First-principles data

## TiO2 (P4_2/nmc), at the lattice parameters of HfO2
GGA-PBEsol results
minimum optical phonon frequency ω_min at the Γ point (imaginary modes negative): -123.9 cm-1
average ε∞: 8.716
directionally averaged long-wavelength refractive index: 2.952
signed birefringence (nε − nω): -0.582
expt.: unstrained TiO2 (orthorhombic): refractive index = 2.586 (293 K); unstrained TiO2 (rutile, P42/mnm): electronic permittivity = 7 (single crystal, direction not clearly stated), size of the birefringence = 0.285

## ZrCd2 (I4/mmm), +3% (001) biaxial strain
GGA-PBEsol results
minimum optical phonon frequency ω_min at the Γ point (imaginary modes negative): 100.2 cm-1

## GeHf5N8 (Pm)
HSE03 results
calculated energy band gap: 2.13 eV

## Cr2PI (Pmn2_1), -1% uniaxial deformation along [001]
DFT-LDA results
density of states within about 0.2 eV of the Fermi energy: 0.668 states/eV per atom
largest atomic spin magnetic moment: 3.413 μ_B

## Cd4SbB3O10 (Cm), -2% (010) biaxial strain
GGA-PBE results
E_strained − E_unstrained: 5.368 meV/atom
half-trace of the in-plane stress tensor (compression negative): -3.270 GPa

## InAgO (Pma2), -1.6% uniaxial deformation along [010]
rev-vdW-DF2 results
density of states within about 0.4 eV of the Fermi energy: 0.149 states/eV per atom
E_strained − E_unstrained: 0.348 meV/atom
uniaxial stress (tension positive): -0.308 GPa

## MoRu3 (P6_3/mmc), +3% (0001) biaxial strain
r²SCAN results
density of states within about 0.2 eV of the Fermi energy: 0.962 states/eV per atom
half-trace of the in-plane stress tensor (compression negative): 14.89 GPa

## Ni2Ge (P63/mmc)
TPSS results
remark: doubtful: it includes the strain energy of another functional's geometry
enthalpy of formation: -0.34 eV/atom
expt.: Ni2Ge (Pnma): formation enthalpy = -26.3 kcal/mol (298 K)

## AgCuIn4 (I422)
GGA-PBE results
density of states within about 0.2 eV of the Fermi energy: 0.415 states/eV per atom

## CeNiSn (P6_3/mmc), at a pressure of 1.5 GPa
PET-OMat-S (machine-learned potential) results
mean atomic volume: 21.6 Å³/atom
expt.: CeNiSn (Pnma) at ambient pressure: volume = 21.77 Å³/atom (diffraction)

## GaAlNP (Cm), -3% (010) biaxial strain
DFT-LDA results
me*: 0.20 m0

## ordered Cd0.5Zn0.5Cl2 (C2/m)
PBE+D3(BJ) results
mean atomic volume: 23.0 Å³/atom

## NiAs-type CrSb
rSCAN results
magnetic moment: 1.50 μ_B/atom

## CdZnSSe (P3m1), +2% (0001) biaxial strain
GW (G0W0@PBE) results
calculated smallest direct gap: 1.309 eV
expt.: Cd0.5Zn0.5S0.5Se0.5 (wurtzite, P63mc): band gap = 2.43 eV (film, 300 K, optical transmission)

## ordered Ge0.5Sn0.5O2 (Pmn2_1)
GGA-PBEsol results
enthalpy of formation: -1.74 eV/atom

## Ti2Co3Al3 (P-4m2), +1.5% (001) biaxial strain
RPBE results
calculated energy band gap: 0.00 eV

## GeSb2Te4, nanosheet
GGA-PBEsol results
remark: doubtful
electron affinity: 4.20 eV

## wurtzite GaAs (P6_3mc)
GFN1-xTB (tight binding) results
remark: without LO-TO splitting
ω_max(Γ): 216 cm-1
expt.: GaAs (P63mc): highest zone-centre phonon = 267 cm⁻¹ (nanostructure, Raman scattering at room temperature)

## TaWCN (Cm)
PET-MAD-S 1.6 (machine-learned potential) results
remark: without LO-TO splitting
ω_max(Γ): 610 cm-1

## AuIn (Pm-3m)
r²SCAN results
enthalpy of formation: -0.11 eV/atom
expt.: AuIn (phase not stated): formation enthalpy = -10.8 kcal/mol (298.15 K)

## Pt3Ta2Se8 (Pbam), -3% (001) biaxial strain
SevenNet-0+D3(BJ) (machine-learned potential) results
E_strained − E_unstrained: 11.88 meV/atom
half-trace of the in-plane stress tensor (compression negative): -3.213 GPa

## Pd2InSb (Pmn2_1)
GGA-PBEsol results
density of states within about 0.2 eV of the Fermi energy: 0.270 states/eV per atom

## ordered Ge0.5Si2.5N4 (I-4)
r2SCAN+D3(BJ)-ATM results
me*: 0.67 m0

## HfGeO4 (P-4m2)
B3LYP results
calculated smallest direct gap: 2.659 eV